First-principles data

Task: estimate the HSE06+D3 result for S<sub>5</sub>SbSe (P1, triclinic) (remark: with a line 96% as strong at 333 cm⁻¹).
Answer: position of the strongest Raman peak between 150 and 450 cm⁻¹ (HSE06) 316 1/cm

Task: estimate the hybrid DFT (HSE06) result for Al<sub>2</sub>Cu<sub>2</sub>Se<sub>3</sub>Te (C2, monoclinic) (remark: with a line 83% as strong at 169 cm⁻¹).
Answer: position of the strongest Raman peak between 150 and 450 cm⁻¹ (HSE06) 177 1/cm

Q: What does hybrid DFT (HSE06) give for Ag<sub>3</sub>AsS<sub>3</sub> (R3c, rhombohedral) (window: 150 450)?
A: The position of the strongest Raman peak between 150 and 450 cm⁻¹ (HSE06) is 375 1/cm, the HSE06 differential Raman cross section per unit volume of the most intense peak between 150 and 450 cm⁻¹ is 1617.1 10⁻⁹ per cm and steradian, the sum of HSE06 scattering efficiencies of all Raman peaks from 150 to 450 cm⁻¹ excluding longitudinal optical phonons is 3313.1 10⁻⁹ per cm and steradian, the fraction of the full spectrum's integrated Raman intensity due to the strongest line from 150 to 450 cm⁻¹, calculated with HSE06 is 44 % and the HSE06 maximum zone-center phonon frequency without the non-analytical term correction is 382 1/cm.
As measured, it has a highest zone-centre phonon of 364 cm⁻¹ (powder, 77 K, infrared absorption).